{"formula": "NPtZr3", "sg": "Cmcm, No. 63", "case": "neutral zirconium vacancy defect (VZr) (14-fold site), simulation box of 30 atoms", "xc": "r²SCAN", "density of states within about 0.4 eV of the Fermi level [states/eV per atom]": 0.618}
{"formula": "Al4CO4", "sg": "Cmc21", "case": "Au substituting for Al (site 3 of 3), 1 in 24", "xc": "DSH", "remark": "doubtful", "calculated widest gap near the Fermi level [eV]": 3.252}
{"formula": "BaCaFe2O6", "sg": "P4/mmm", "case": "Cd substituting for Ca, 1 in 4", "xc": "WC", "remark": "doubtful: it includes the strain energy of another functional's geometry", "substitution energy [eV]": 5.13}
{"formula": "Ti5VRh6", "sg": "Immm", "case": "(010) surface, 10.3 Å film", "xc": "PET-OMat-S (machine-learned potential)", "surface energy [J/m2]": 2.41}
{"formula": "CsMo3S3", "sg": "P63/m, No. 176", "case": "substitutional ruthenium impurity at the molybdenum site (RuMo), site fraction 1/12", "xc": "GGA-PBEsol", "substitution energy [eV]": 1.49}
{"formula": "CsF2Tl (001) surface", "sg": "C2/m, No. 12", "case": "10.8 Å slab", "xc": "HSE", "ionization potential [eV]": 6.30}
{"formula": "NbPdZn2", "sg": "P4/mmm, No. 123", "xc": "DFT-LDA", "remark": "doubtful: it includes the strain energy of another functional's geometry", "formation energy [eV/atom]": -0.28}
{"formula": "BGa2N2P (100) surface", "sg": "Imm2, No. 44", "case": "9.6 Å slab", "xc": "PBEsol+D3", "ionization potential [eV]": 5.36}
{"formula": "HfS6SnTi", "case": "neutral titanium vacancy defect (VTi) in a sheet, simulation box of 36 atoms", "xc": "HISS+SOC", "calculated widest gap near the Fermi level [eV]": 1.847, "calculated gap between filled and empty levels [eV]": 1.847}
{"formula": "MgRh4Zr3", "sg": "R-3m, No. 166", "case": "neutral magnesium vacancy defect (VMg), simulation box of 32 atoms", "xc": "rMS-RPBEl", "density of states within about 0.4 eV of the Fermi level [states/eV per atom]": 0.695}
{"formula": "CGaNTi3", "sg": "P-3m1, No. 164", "case": "substitutional germanium impurity at the gallium site (GeGa), site fraction 1/8", "xc": "GGA-PBEsol", "substitution energy [eV]": -0.28}
{"formula": "MoTa3W3", "sg": "R3m, No. 160", "case": "neutral molybdenum vacancy defect (VMo), simulation box of 28 atoms", "xc": "HSE", "density of states within about 0.4 eV of the Fermi level [states/eV per atom]": 0.625}
{"formula": "As2GaIn", "sg": "Cmmm, No. 65", "xc": "GGA-PBEsol", "shear modulus (Hill average) [GPa]": 21.81, "Young's modulus (Hill average) [GPa]": 57.68, "Poisson's ratio (Hill average)": 0.322, "Vickers hardness (empirical estimate) [GPa]": 3.294, "longitudinal speed of sound in a polycrystal [km/s]": 4.002, "transverse speed of sound in a polycrystal [km/s]": 2.049}
{"formula": "Cd2Hg2MgZn5Se10", "sg": "Pm", "xc": "GGA-PBEsol", "remark": "doubtful", "extinction coefficient at 589 nm": 0.402}
{"formula": "Pb2Si", "sg": "Fm-3m", "xc": "r²SCAN", "volume [Å³/atom]": 29.6}
{"formula": "Ge3Si2Sn", "sg": "P-4m2, No. 115", "case": "neutral silicon vacancy defect (VSi) (site 1 of 2), 24-atom cell, chemical potentials of the pure elements", "xc": "HSE", "remark": "doubtful: it includes the strain energy of another functional's geometry", "formation energy [eV]": 3.19}
{"formula": "2H-NbS2", "sg": "P63/mmc, No. 194", "case": "substitutional rhenium impurity at the niobium site (ReNb), 25% Re doping", "xc": "DFT-LDA", "density of states within about 0.4 eV of the Fermi level [states/eV per atom]": 0.630}
{"formula": "LaNiAl4Ge2", "sg": "R-3m", "case": "neutral Ge vacancy, 32-atom cell, from the pure elements", "xc": "AM05", "remark": "doubtful: it includes the strain energy of another functional's geometry", "formation energy [eV]": 2.15}
{"formula": "As4Ga3In5P4", "sg": "R3m, No. 160", "case": "substitutional antimony impurity at the phosphorus site (SbP) (site 3 of 4), site fraction 1/12", "xc": "HSE", "substitution energy [eV]": 0.76}
{"formula": "IrLaO6Sb (11-20) surface", "sg": "P312, No. 149", "case": "5.3 Å slab", "xc": "HSEsol", "magnetic moment [μB/atom]": 0.11}
{"formula": "As2SeTe2", "sg": "R-3m, No. 166", "case": "2D form, N = 2 layers", "xc": "HSE03", "calculated smallest direct gap [eV]": 1.066}
{"formula": "AgAlO2", "sg": "P63/mmc", "case": "Ni substituting for Ag, 1 in 8", "xc": "LC-ωPBE", "calculated widest gap near the Fermi level [eV]": 6.921, "calculated gap between filled and empty levels [eV]": 6.921, "net spin moment of the cell [μB]": 1, "largest spin moment on one atom [μB]": 0.838, "expt.": "undoped AgAlO2 (Pna21): band gap 2.8 eV (powder)"}
{"formula": "OY3Zr", "sg": "Pm-3m, No. 221", "xc": "r²SCAN", "lattice constant a [Å]": 4.845}
{"formula": "Zr2TiS3Se3", "case": "Sc substituting for Zr (next to 3 S and 3 Se) in a sheet, 1 in 6", "xc": "r2SCAN+rVV10", "remark": "doubtful", "substitution energy [eV]": 0.17}